TlCdLaMoO₆ (F4̄3m) was studied in DFT (LDA) (remark: doubtful: it includes the strain energy of another functional's geometry), where its E_form equals -2.0 eV/atom.
Within DFT-PBEsol, Ni₄AlAs₃ (P3̄m1) (ordered P3̄m1 structure with 25% unlike-atom pairs) is found to have a D_calc of 7.340 g/cm³, a nearest-neighbor distance averaged over all atoms of 2.390 Å, an a-axis length of 3.609 Å and a cell length c of 19.52 Å.
Within DFT (LDA), rock-salt InN is found to have a compression modulus of 195 GPa. In experiments on it, the bulk modulus is 170 GPa.
Mg₂Hg₃Te₅ (Imm2) (+0.75% shear, axes [100] and [010]) was studied in PET-OMat-S+D3(BJ) (machine-learned potential), where its E_strained − E_unstrained equals 0.045 meV per atom and its shear stress component equals 0.052 GPa.
Within DFT-PBEsol, TiSiC₂ (R3m) (ε_biax = +1.5% in the (0001) plane, all other strains zero) (remark: without LO-TO splitting) is found to have an ω_max(Γ) of 731 cm⁻¹.
Within HSE03, wurtzite MgO (P63mc) (+2.25% biaxial strain in the (0001) plane) is found to have a calculated minimum vertical band gap of 4.492 eV. Experimentally, unstrained MgO (Fm-3m) has a band gap of 7.83 eV.
InCl₃ (P2₁/c) was studied in PBE0, where its calculated E_gap equals 5.1 eV.
Within DFT-PBEsol, Ti₂CrMoAl₁₂ (P4/mmm) is found to have a calculated E_gap of 0.0 eV.
Within DFT-PBEsol, CuRu₃ (R3̄m) is found to have an E_form of 0.2 eV/atom.
BiRuO₃ (R3c) (uniaxial [0001] strain of +0.75%) was studied in DFT-PBE, where its calculated E_gap equals 0.0 eV.
MgZnO₂ (P3m1) (uniaxial [0001] strain of -1%) was studied in rigid-ion Morse (force field), where its mean atomic volume equals 12 Å3/atom.
Within rev-vdW-DF2, FeB2N3 (R32) (-1.6% biaxial strain in the (0001) plane) is found to have a magnetic moment per atom of 0.2 μB/atom.
Within EAM (force field), purple plague (AuAl₂) (+1.6% axial strain along [001] at fixed cross-section) (remark: without LO-TO splitting) is found to have an ω_max(Γ) of 188 cm⁻¹.
Within DFT-HSE06, FeSbO₄ (Cmmm) is found to have a magnetic moment per atom of 0.0 μB/atom.
Within GW (G0W0 from PBE), Ge₄SSe₃ (Pm) (-0.5% (001) biaxial strain) is found to have a calculated E_gap of 0.9 eV. In the lab, GeS0.25Se0.75 (alloy, Pnma) shows a band gap of 1.27 eV (nanostructure, diffuse reflectance).
Within optB88-vdW, HfNbTi₂Si₄ (Pmmm) (remark: doubtful: it includes the strain energy of another functional's geometry) is found to have an E_form of -0.4 eV/atom.
HfZr (R3̄m) was studied in DFT-PBE, where its θD from elastic constants equals 233.7 K.
Within RPBE, Pb₂Se₂VO₈Cl (P2₁) (remark: doubtful) is found to have a me* of 1.86 m_e.
Within DFT-HSE06, Ca₆MnN₅ (P6₃/mcm) (opposite spins on successive (0001) layers) is found to have a magnetic moment per atom of 0.0 μB/atom.
Within DFT-PBEsol, CsCaBr₃ (P6₃/mmc) is found to have an E_form of -2.1 eV/atom.
Within PET-MAD-S 1.6 (machine-learned potential), K₆NCl₃ (Fm3̄m) is found to have a lowest optical phonon frequency at Γ (imaginary shown as negative) of -78.87 cm⁻¹.
NaNiO₂ (P1̄) was studied in DFT-r2SCAN, where its max. atomic spin moment ms equals 0.826 Bohr magnetons. In experiments on NaNiO2 (monoclinic Jahn-Teller distorted layered structure, C2/m), the ordered moment is 1 μB (powder, for Ni, neutron diffraction).
Within HSE06@PBE, SnSi₄C₅ (I4̄) is found to have a calculated E_gap of 2.5 eV.
Within DFT-PBEsol, MnNi₃ (P6̄m2) is found to have a mean atomic volume of 10 Å3/atom. Experimentally, MnNi3 (Pm-3m) has a volume of 11.60 Å³/atom (diffraction).